Calculated properties

PBE gives Li2CaGeO4 (space group I-42m) (biaxially strained by -1.5% in the (001) plane, cell otherwise fixed) (remark: doubtful) a hole mass (harmonic mean over directions) of 3.518 m_e.
PBE+D3(BJ) predicts that ZrSSe (space group P-3m1) has a volume of 23.0 Å³/atom.
PET-OMAD-S (machine-learned potential) predicts that SiSn (space group Cm) (+2% biaxial strain in the (100) plane) has an energy relative to the unstrained cell of 7.392 meV/atom and a mean in-plane stress, positive in tension of 2.149 GPa.
Measurements on W0.5Mo0.5S2 (alloy, 2H, P63/mmc) at ambient pressure find a smallest direct gap of 1.94 eV (80 K, reflectance spectroscopy). GFN1-xTB (tight binding) gives ordered W0.5Mo0.5S2 (space group P-6m2) (at p = 2 GPa) a calculated smallest direct gap of 1.274 eV.
HSE06@PBE gives HfGe3O8 (space group Cmmm) a calculated smallest direct gap of 3.746 eV.
PBEsol predicts that ordered Si1.5Ge0.5C (space group Imm2) (-3% (001) biaxial strain) has a density of states within about 0.2 eV of the Fermi level of 0.137 states/eV per atom and a mean in-plane stress, positive in tension of -9.539 GPa.
r²SCAN gives WCrO4 (space group P-421m) a net moment of 0.00 μB/atom.
PBE0@PBE gives NaLiO (space group I4/mmm) a calculated smallest direct gap of 4.034 eV.